Formula  Space group  Case  Method  Remark  Highest spin moment of any atom [μ_B]  experiment
neodymium dioxide(010)  No. 12  slab thickness = 8.0 Å  PBEsol  -  2.857  -
ReRb2Cl6(111)  No. 225  slab thickness = 23.0 Å  PBEsol  not the ground state  1.916  -
CsFeGaF6  P312  (11-20) surface, 10.8 Å film  LDA  -  3.625  -
In3TiMg2S8  No. 166  -  vdW-DF2  -  0.785  -
MgLa2GeO6  R-3  Re substituting for Ge, 1 in 4  r²SCAN+rVV10  doubtful: differences from other cells or methods may come from unequal k-meshes, smearings or other settings  1.603  -
MnSrF5  No. 15  -  r²SCAN+rVV10  not the ground state  3.405  -
chromium selenide bromide  No. 59  two-dimensional structure, 1-layer slab  HSE06  -  3.139  -
V2OF4  No. 15  -  HISS  -  1.589  -
tritin tetroxide  No. 14  tantalum dopant on a tin site (3-fold site), 1 in every 12 substituted  HISS  doubtful: differences from other cells or methods may come from unequal k-meshes, smearings or other settings  0.265  -
NiCO5  No. 1  -  HSE06  -  1.663  -
NiZnMg2O4  No. 6  -  HSE06  -  1.723  -
CoZn3F8  No. 12  -  r2SCAN  -  2.765  -
IrBa2O4  No. 123  -  LDA  not the ground state; doubtful: the moment doesn't fit the electron count, so bands are partly filled on this k-mesh  1.450  IrBa2O4 (I4/mmm): ordered moment = 0.34 μB (for Ir, muon spin rotation)
CuRb2F5  No. 123  -  vdW-DF-cx  -  0.822  -
GaCoMo4Se5S3  No. 8  -  TASK  -  1.571  -
BiMnCa2O6(010)  No. 12  slab thickness = 5.6 Å  r²SCAN+rVV10  not the ground state  1.746  -